First-principles data

Compound, Space group, Theory, V(300 K) from r2SCAN+U including phonons [Å3/atom], measured
KFeO2, I-42d, "r²SCAN+U, at 300 K with vibrations", 15.99, KFeO2 (Pbca): volume = 15.55 Å³/atom (diffraction)